{"compound": "Pb4C3Ge", "space_group": "P3m1, No. 156", "method": "rVV10", "cell volume per atom [Å³ per atom]": 23}
{"compound": "HfSSe", "space_group": "P3m1, No. 156", "system": "(0001)-plane biaxial strain: -1.2%", "method": "rev-vdW-DF2", "theoretical Eg [eV]": 0.5}
{"compound": "RbK2Mn2F7", "space_group": "I4/mmm, No. 139", "system": "(001)-plane biaxial strain: +1.5%", "method": "r²SCAN", "remark": "not the ground state", "theoretical Eg [eV]": 2.4}
{"compound": "Tl6SiGeF14", "space_group": "Cmmm", "system": "+1.2% biaxial strain in the (100) plane", "method": "GGA-PBE", "theoretical lowest direct bandgap [eV]": 3.495}
{"compound": "shandite-type Ni3Sn2S2", "method": "vdW-DF2", "theoretical Eg [eV]": 0.0, "experiment": "band gap 0 eV (metallic, no gap)"}
{"compound": "Mn2ZnCoGe2", "space_group": "P-6m2, No. 187", "method": "AM05", "density of electronic states g(E) within roughly 0.2 eV on either side of the Fermi level [states/eV per atom]": 0.600, "spin polarization ratio near the Fermi energy [%]": -4.55, "largest atomic spin magnetic moment [μ_B]": 2.577}
{"compound": "Zn3SSeTe", "space_group": "P3m1, No. 156", "method": "r²SCAN", "E_form [eV per atom]": -0.7}
{"compound": "WMo2", "space_group": "P-3m1, No. 164", "method": "r²SCAN", "cell volume per atom [Å³ per atom]": 16}